Simulation summary

In the lab, IrNb (P4/mmm) shows a Young's modulus of 268 GPa (L1_0). HSE06+D3 predicts that L10 IrNb has an effective isotropic shear modulus μ of 131 GPa, a Young's modulus (isotropic average) of 344 GPa, an effective isotropic Poisson ratio of 0.319, an elastic stiffness constant C11 of 532 GPa, an elastic stiffness constant C12 of 177 GPa and an elastic stiffness constant C13 of 218 GPa.
In experiments on Ti3SiC2 (P63/mmc), the shear modulus is 139 GPa, the Young's modulus is 320 GPa (approximate value) and the Poisson's ratio is 0.2 (298 K). r2SCAN+D3 gives hexagonal Ti₃SiC₂ in P6₃/mmc an effective isotropic shear modulus μ of 154 GPa, a Young's modulus (isotropic average) of 369 GPa, an effective isotropic Poisson ratio of 0.194, an elastic stiffness constant C11 of 395 GPa, an elastic stiffness constant C12 of 93.2 GPa and an elastic stiffness constant C13 of 110 GPa.
optB86b-vdW gives chalcopyrite GaCuS₂ an effective isotropic shear modulus μ of 35.2 GPa, a Young's modulus (isotropic average) of 92.1 GPa, an effective isotropic Poisson ratio of 0.310, an elastic stiffness constant C11 of 109 GPa, an elastic stiffness constant C12 of 65.8 GPa and an elastic stiffness constant C13 of 66.9 GPa.
As measured, FeCaSi2O6 (C2/c) has a shear modulus of 61 GPa (hedenbergite, single crystal, 298 K, isotropic aggregate value). vdW-DF-cx gives hedenbergite (FeCaSi₂O₆) an effective isotropic shear modulus μ of 62.4 GPa, a Young's modulus (isotropic average) of 159 GPa, an effective isotropic Poisson ratio of 0.278, an elastic stiffness constant C11 of 222 GPa, an elastic stiffness constant C12 of 72.9 GPa and an elastic stiffness constant C13 of 69.5 GPa.
In experiments on AlO2H (Pnma), the shear modulus is 117.2 GPa (by Brillouin spectroscopy, on a single crystal). PBE0 predicts that diaspore (AlO₂H) has an effective isotropic shear modulus μ of 120 GPa, a Young's modulus (isotropic average) of 287 GPa, an effective isotropic Poisson ratio of 0.192, an elastic stiffness constant C11 of 337 GPa, an elastic stiffness constant C12 of 97.4 GPa and an elastic stiffness constant C13 of 70.7 GPa.
BEEF-vdW predicts that beta-HfB₂O₅ has an effective isotropic shear modulus μ of 134 GPa, a Young's modulus (isotropic average) of 334 GPa, an effective isotropic Poisson ratio of 0.245, an elastic stiffness constant C11 of 386 GPa, an elastic stiffness constant C12 of 131 GPa and an elastic stiffness constant C13 of 98.1 GPa.
Measurements on Mo (Im-3m) find a shear modulus of 125 GPa (polycrystal, 293 K), a Young's modulus of 329 GPa (fibre), a Poisson's ratio of 0.32 (isotropic), a C11 of 463.7 GPa (single crystal, 273 K) and a C12 of 176 GPa (bcc, single crystal, 298 K). PBE+D3 gives Mo an effective isotropic shear modulus μ of 130 GPa, a Young's modulus (isotropic average) of 337 GPa, an effective isotropic Poisson ratio of 0.299, an elastic stiffness constant C11 of 496 GPa, an elastic stiffness constant C12 of 170 GPa and an elastic stiffness constant C13 of 170 GPa.
vdW-DF-cx gives rock-salt BaS an effective isotropic shear modulus μ of 25.9 GPa, a Young's modulus (isotropic average) of 65.6 GPa, an effective isotropic Poisson ratio of 0.265, an elastic stiffness constant C11 of 108 GPa, an elastic stiffness constant C12 of 16.1 GPa and an elastic stiffness constant C13 of 16.1 GPa.